[DFT-r2SCAN] β-PbO2 [P42/mnm]: cohesive energy = 3.80 eV per atom; vs experiment: cohesive energy 3.3235 eV per atom (tetragonal, 0 K)
[r2SCAN+rVV10] cubic Mg2Sn: cohesive energy = 2.63 eV per atom
[DFT-r2SCAN] BN [F-43m]: cohesive energy = 6.77 eV per atom; vs experiment: cohesive energy 6.76 eV per atom (with the zero-point energy taken out)
[r2SCAN+rVV10] IrGe [Pnma]: cohesive energy = 6.16 eV per atom
[r2SCAN+rVV10] ZnSO4·7H2O [P212121]: cohesive energy = 3.75 eV per atom
[DFT-r2SCAN] filled skutterudite LaRu4Sb12: cohesive energy = 3.92 eV per atom
[r2SCAN+rVV10] Mn4Nb2O9 (manganese niobium oxide) [P-3c1, #165]: cohesive energy = 6.01 eV per atom
[r2SCAN+rVV10] Pd3P2S8 [P-3m1, #164]: cohesive energy = 3.84 eV per atom
[DFT-r2SCAN] trigonal Te [P3121, #152]: cohesive energy = 2.27 eV per atom; vs experiment: cohesive energy 197 kJ/mol (atomisation energy)
[r2SCAN+rVV10] Na6Si3OS8 [P21/c, #14]: cohesive energy = 4.08 eV per atom
[DFT-r2SCAN] CdCl2-type NiI2 [R-3m, #166]: cohesive energy = 2.73 eV per atom; vs experiment: cohesive energy 2.48 eV per atom (heats of formation)
[DFT-r2SCAN] scheelite-type PbWO4 [I41/a]: cohesive energy = 5.78 eV per atom